{"formula": "BaPbZn2O2S2", "sg": "P3m1, trigonal", "xc": "rev-vdW-DF2", "volume [Å³/atom]": 20.4}
{"formula": "Cu4Hg2SnGeSe8", "sg": "Amm2", "case": "on the lattice of Cu4Hg2SnGeS8", "xc": "PBEsol", "mean distance to the nearest neighbour [Å]": 2.315, "mean distance from the Se site to its 4 nearest neighbours [Å]": 2.367}
{"formula": "Mg2Ge2P3As", "sg": "Pm, monoclinic", "case": "-3% uniaxial strain along [001]", "xc": "r²SCAN", "longest distance from Ge to its first shell of neighbours [Å]": 2.579, "mean transverse strain [%]": 0.863}
{"formula": "Hf2Ir2Co2ZnIn", "sg": "P-4m2, tetragonal", "xc": "BLYP", "density of states within about 0.2 eV of the Fermi level [states/eV per atom]": 0.375, "spin polarisation near the Fermi level [%]": 67.88, "largest spin moment on one atom [μB]": 0.673}
{"formula": "Ba3GeTe4", "sg": "P4/mmm", "xc": "PBEsol", "volume [Å³/atom]": 38.5}
{"formula": "Ta4CoCu3Al4", "sg": "Amm2, orthorhombic", "xc": "PBEsol", "volume [Å³/atom]": 14.1}
{"formula": "Al3GaP4S12Se4", "sg": "P1", "xc": "r²SCAN", "onset of strong absorption (10 per μm) [eV]": 3.618, "reflectance at 589 nm [%]": 19.08, "refractive index at 589 nm": 2.551, "extinction coefficient at 589 nm": 0.000, "refractive index at 193 nm": 2.284, "extinction coefficient at 193 nm": 1.507}
{"formula": "ZnGaAlS4", "sg": "I-4, tetragonal", "case": "at 0.5 GPa", "xc": "PBEsol", "volume [Å³/atom]": 20.2}
{"formula": "Ti4Ir2Si3Ge", "sg": "Cm", "xc": "HSE12+SOC", "remark": "doubtful: it includes the strain energy of another functional's geometry", "energy relative to the Amm2 order [meV/atom]": -1.162}
{"formula": "Fe3Sn2", "sg": "R-3m, rhombohedral", "case": "+1% uniaxial strain along [0001]", "xc": "r²SCAN", "density of states within about 0.2 eV of the Fermi level [states/eV per atom]": 0.507, "spin polarisation near the Fermi level [%]": -21.33, "largest spin moment on one atom [μB]": 2.477, "observed": "unstrained Fe3Sn2 (rhombohedral, R-3m): ordered moment 2.02 μB (for Fe, 4.2 K)"}
{"formula": "delafossite ScCuO2", "sg": "R-3m", "case": "+4.5% biaxial strain in the (0001) plane", "xc": "CHGNet 0.3.0 (machine-learned potential)", "volume [Å³/atom]": 13.9, "observed": "unstrained ScCuO2 (R-3m): volume 12.75 Å³/atom (diffraction)"}
{"formula": "MgCo2Si", "sg": "Fm-3m, cubic", "xc": "r²SCAN", "density of states within about 0.2 eV of the Fermi level [states/eV per atom]": 0.432, "mean Fermi velocity [10⁵ m/s]": 2.838}
{"formula": "V3Se4Te2", "sg": "P3m1, trigonal", "case": "no spin", "xc": "GAM", "calculated band gap [eV]": 0.00}
{"formula": "CaOF", "sg": "C2/m, monoclinic", "case": "+2.4% biaxial strain in the (001) plane", "xc": "HSE06", "lattice constant a [Å]": 6.584, "lattice constant b [Å]": 4.020, "lattice constant c [Å]": 6.193, "density [g/cm³]": 3.074, "mean distance to the nearest neighbour [Å]": 2.060, "shortest distance from Ca to its first shell of neighbours [Å]": 2.345}
{"formula": "YFeIrSi2", "sg": "I-4m2, tetragonal", "xc": "PBEsol", "volume [Å³/atom]": 15.4}
{"formula": "Zn2InAs2", "sg": "I4/mmm, tetragonal", "xc": "PET-OMAD-S (machine-learned potential)", "lowest optical phonon at the zone centre (negative if imaginary) [cm⁻¹]": 44.81}